DFT results

| crystal | space group | case | theory | remark | result | lab value |
|---|---|---|---|---|---|---|
| Sr₂Cu₂SnSe₅ | C2/m | - | DFT-PBEsol | - | formation energy -1.0 eV per atom | - |
| Ir₃Pt₅ | P4/mmm | - | DFT-HSE06 | - | calculated band gap 0.0 eV | - |
| C13H10N4O5 | C2 | -3% biaxial strain in the (010) plane | rVV10 | - | volume 9 Å³ per atom | unstrained C13H10N4O5 (C2): volume 9.89 Å³/atom (120 K, diffraction) |
| W₂Co₂Ni₃ | Cmmm | - | DFT-r2SCAN | - | formation energy 0.1 eV per atom | - |
| VMo₂TaTe₈ | P3m1 | - | rev-vdW-DF2 | - | magnetic moment 0.1 μB per atom | - |
| Zn₃Pb₅S₈ | Pm | - | DFT-PBEsol | - | volume 26 Å³ per atom | - |
| LuZnF₅ | C2/c | - | DFT-r2SCAN | - | density 5.622 g/cm³; mean distance to the nearest neighbour 2.031 Å; lattice constant a 8.870 Å; lattice constant b 6.621 Å; lattice constant c 7.393 Å; β of the conventional cell 114.1 ° | - |
| Hg₃CdS₂Se₂ | Cmm2 | - | B1WC | doubtful: the run may have ended in a false, metastable or unconverged electronic or spin state | calculated band gap 0.3 eV | - |
| Zr₂Pt₃S₅Se₅ | P3m1 | - | rev-vdW-DF2 | - | formation energy -0.9 eV per atom | - |
| RuRhNiIr | Cmm2 | - | DFT-r2SCAN | - | formation energy 0.4 eV per atom | - |
| CoNiGe2 | P21/m | - | DFT-r2SCAN | - | density 8.590 g/cm³; mean distance to the nearest neighbour 2.364 Å; lattice constant a 4.793 Å; lattice constant b 3.221 Å; lattice constant c 6.584 Å; β of the conventional cell 90.34 ° | - |
| La₂Au₆In | Fm3̄m | on the lattice of Sr2Au6In | vdW-DF-cx | doubtful | density of states within about 0.2 eV of the Fermi level 0.553 states/eV per atom | - |
| CaSiF₆ | R3̄ | - | sX-LDA | - | electron effective mass 0.57 electron masses | - |
| CoFe₇B₄ | Amm2 | - | PET-OMat-S (machine-learned potential) | - | volume 9 Å³ per atom | - |
| InGa7Se5S3 | P3m1 | -3% biaxial strain in the (0001) plane | PET-MAD-S 1.6+D3(BJ) (machine-learned potential) | - | energy relative to the unstrained cell 18.14 meV/atom; mean in-plane stress, positive in tension -4.316 GPa | - |
| Fe₂Al₃ | I4/mmm | - | DFT-PBEsol | - | bulk modulus 165 GPa | - |